HSE06+D3(BJ) predicts that Li2ReCl6 [R-3] has a volume of 20.6 Å³/atom.

PBEsol gives tetragonal LiSrP [#129] a bulk modulus of 47 GPa.

r²SCANh+SOC gives tetragonal Hg$_3$Zn$_4$Te$_7$ [#119] a calculated smallest direct gap of 0.844 eV.

LDA gives tetragonal CsNaSe [#129] a volume of 31.0 Å³/atom. In experiments on it, the volume is 33.56 Å³/atom (diffraction).

r2SCAN predicts that AlO6Sr2Zr [Fm-3m] (on the lattice of Sr2TiAlO6) has a mean distance to the nearest neighbour of 2.028 Å and a mean distance from the Zr site to its 6 nearest neighbours of 2.021 Å.

SG4 gives PbHfO3 [R3c] a calculated band gap of 2.86 eV. Experiment gives PbHfO3 (perovskite, Pbam) a band gap of 3.4 eV (optical measurement).

BEEF-vdW gives trigonal MgSnSe$_2$ [#156] a volume of 29.4 Å³/atom.

PET-OMAD-S (machine-learned potential) gives chalcopyrite CuGaS2 [I-42d] an elastic constant C44 of 48.36 GPa, a highest zone-centre vibration of the computed cell of 350.6 cm⁻¹, a Poisson's ratio (Hill average) of 0.320, a longitudinal speed of sound in a polycrystal of 5.351 km/s, a transverse speed of sound in a polycrystal of 2.751 km/s and an elastic Debye temperature of 348.3 K. When CuGaS2 (I-42d) is measured, the Debye temperature is 356 K (limit T to 0 K).

PBEsol predicts that rhombohedral MnPtO$_3$ [#148] has a calculated smallest direct gap of 0.857 eV.

r²SCAN+D3(BJ) gives Sc2AsPSe8 [C2] a volume of 25.3 Å³/atom.

r2SCAN gives tetragonal InAl$_2$PAs$_2$ [#119] a formation energy of -0.56 eV/atom.

LDA predicts that trigonal Rb$_2$YScS$_4$ [#164] (remark: doubtful: it includes the strain energy of another functional's geometry) has a formation energy of -1.94 eV/atom.

GW (G₀W₀@r²SCAN) predicts that tetragonal KHg$_2$GaSe$_4$ [#82] has a calculated band gap of 0.86 eV.

PBEsol+SOC gives orthorhombic LaMn$_2$SbAs [#63] a net magnetic moment of 0.78 μB/atom.

r2SCAN gives orthorhombic GaAl$_5$Sb$_6$ [#25] a volume of 29.4 Å³/atom.

r2SCAN gives CaPtAu2 [P4/mmm] a resistivity times mean free path, ρλ (in the basal plane) of 19.57 10⁻¹⁶ Ω m² and a resistivity times mean free path, ρλ (along c) of 29.36 10⁻¹⁶ Ω m².